Computed values

HSE06 hybrid DFT run on Sc4CuRuAg4 (Cmmm) finished: volume = 18 Å³/atom
r2SCAN+SOC run on Na₃As (Pm3̄m, no. 221) finished: volume = 44 Å³/atom; vs observed: Na3As (P63/mmc): volume 25.17 Å³/atom (diffraction)
optB88-vdW run on ordered BeZnTe₀.₅Se₁.₅ (Pm, no. 6), -2% equibiaxial strain in (100) finished: volume = 21 Å³/atom
r2SCAN meta-GGA run on IrSbP (P2₁/c, no. 14) finished: volume = 19 Å³/atom
GFN1-xTB (tight binding) run on wurtzite BeTe (P63mc), +1.5% biaxial strain in the (11-20) plane finished: volume = 22 Å³/atom
DFT-LDA run on In₂NP (P3m1, no. 156), +1.5% equibiaxial strain in (0001) finished: volume = 20 Å³/atom
EAM (force field) run on FeCo2Pt (P4/mmm) finished: volume = 12 Å³/atom
DFT (PBEsol) run on KSbO₂ (C2/c, no. 15) finished: volume = 19 Å³/atom
PET-MAD-S 1.6 (machine-learned potential) run on Ga₇P₂As₃Sb₂ (R3m, no. 160) finished: volume = 24 Å³/atom
r2SCAN meta-GGA run on Ti6Nb3Ni2Pd (Cmmm) finished: volume = 16 Å³/atom
r2SCAN meta-GGA run on LiThNTe (R3̄m, no. 166) finished: volume = 22 Å³/atom
r2SCAN meta-GGA run on Ti4FeCd (P4/mmm) finished: volume = 16 Å³/atom
SevenNet-0 (machine-learned potential) run on RuMo₅Al₂ (P4̄m2, no. 115) finished: volume = 15 Å³/atom
r2SCAN+rVV10 run on TiCo2Pt (P4/mmm), -2.25% biaxial strain in the (001) plane (remark: doubtful) finished: volume = 13 Å³/atom
TM run on Ca₆SnS₈ (Fm3̄m, no. 225) finished: volume = 24 Å³/atom
r2SCAN meta-GGA run on ZrPtGe (F4̄3m, no. 216), -3% equibiaxial strain in (001) finished: volume = 19 Å³/atom; vs observed: unstrained ZrPtGe (Pnma): volume 16.91 Å³/atom (295 K, diffraction)
AFQMC run on cubic BAs (F4̄3m, no. 216), under 12 GPa pressure finished: volume = 13 Å³/atom; vs observed: BAs (F-43m) at ambient pressure: volume 13.63 Å³/atom (diffraction)
PET-MAD-S 1.6 (machine-learned potential) run on In₂AlNAs₂ (P3m1, no. 156) finished: volume = 22 Å³/atom
TM run on AlB2-type ScB2 (P6/mmm), +1.6% biaxial strain in the (0001) plane finished: volume = 10 Å³/atom; vs observed: unstrained ScB2 (P6/mmm): volume 10.08 Å³/atom (diffraction)
r2SCAN meta-GGA run on ordered Ga₀.₂₅Al₀.₇₅P₀.₂₅As₀.₇₅ (Cm, no. 8), -0.5% equibiaxial strain in (010) finished: volume = 22 Å³/atom
DFT (PBEsol) run on BaSrPBr (R3m, no. 160) finished: volume = 33 Å³/atom
MACE-MPA-0 (machine-learned potential) run on PdAg₅ (P2/m, no. 10) finished: volume = 17 Å³/atom
DFT (PBEsol) run on WO2 (P21/c) finished: volume = 10 Å³/atom; vs observed: volume 11.09 Å³/atom (diffraction)
HSE06 hybrid DFT run on VAuGa (P6̄2m, no. 189) (remark: not the ground state) finished: volume = 17 Å³/atom